DFT results

scheelite ScVO4 by r2SCAN → volume 10.5 Å³ per atom [experiment: ScVO4 (I41/amd): volume 11.79 Å³/atom (296 K, diffraction)]
NbWMo [P3m1], pressurized to 16 GPa by r2SCAN → volume 15.5 Å³ per atom
ordered Mg0.8Zn0.2S [R3m] by PBEsol → volume 21.8 Å³ per atom
MgCdTe2 [P-3m1] by MACE-MPA-0 (machine-learned potential) → volume 27.9 Å³ per atom